KTeO₃ (Fm-3m) by r2SCAN → volume per atom 13.6 Å^3/atom
Ag₂FeSnS₄ (I-4) by r2SCAN → volume per atom 22.9 Å^3/atom [experiment: Ag2FeSnS4 (I-42m): volume 22.57 Å³/atom (diffraction)]
CuMg₅O₆ (P4/mmm) by r2SCAN+U → volume per atom 9.3 Å^3/atom
ThVN₃ (C2/c) by r2SCAN → volume per atom 14.6 Å^3/atom
KV3Mo2O14 (Cm) by r2SCAN → volume per atom 15.3 Å^3/atom
Ba₂Bi₂O (Pccm) by r2SCAN → volume per atom 38.3 Å^3/atom
Zn₄B₆O₁₂S (I-43m) by r2SCAN → volume per atom 9.6 Å^3/atom [experiment: volume 9.68 Å³/atom (220 K, diffraction)]
Cu₂₄MgAl₇S₃₂ (P-43m) by r2SCAN → volume per atom 18.0 Å^3/atom
ScSbSe₃ (R3m) by r2SCAN+rVV10 → volume per atom 25.5 Å^3/atom
MgAl₂Te₄ (I-4) by r2SCAN+rVV10 → volume per atom 32.2 Å^3/atom
Lu₂Zr₄O₁₁ (Cm) by r2SCAN → volume per atom 12.0 Å^3/atom
SrCN2 (Pnnm) by r2SCANh → volume per atom 16.8 Å^3/atom [experiment: SrCN2 (R-3m): volume 17.12 Å³/atom (293 K, diffraction)]
AlCH (P4/nmm) by r2SCAN+rVV10 → volume per atom 10.9 Å^3/atom
Ag₃SnGe₃SiP₆ (Fmm2) by r2SCAN+rVV10 → volume per atom 19.9 Å^3/atom
cinnabar HgTe (P3121) by r2SCAN → volume per atom 32.8 Å^3/atom [experiment: HgTe (F-43m): volume 33.85 Å³/atom (diffraction)]
DyAlWO6 (Pna21) by r2SCAN → volume per atom 11.0 Å^3/atom
AgMg2AlSe4 (I-42m) by r2SCAN+rVV10 → volume per atom 25.2 Å^3/atom
CuBS₂ (Cc) by r2SCAN → volume per atom 16.8 Å^3/atom
Zr3Zn (P4/nmm) by r2SCAN → volume per atom 21.1 Å^3/atom
Re₂RuB₆ (Cmcm) by r2SCAN → volume per atom 9.0 Å^3/atom
LaB₃O₆ (P6₃) by r2SCAN → volume per atom 9.1 Å^3/atom [experiment: LaB3O6 (C2/c): volume 10.60 Å³/atom (diffraction)]
Cs₄SnTe₄ (P-43n) by r2SCAN+rVV10 → volume per atom 50.4 Å^3/atom
RuRh3Al4 (Im-3m) by r2SCAN → volume per atom 13.2 Å^3/atom
TiCoB4 (Pbam) by r2SCAN → volume per atom 8.0 Å^3/atom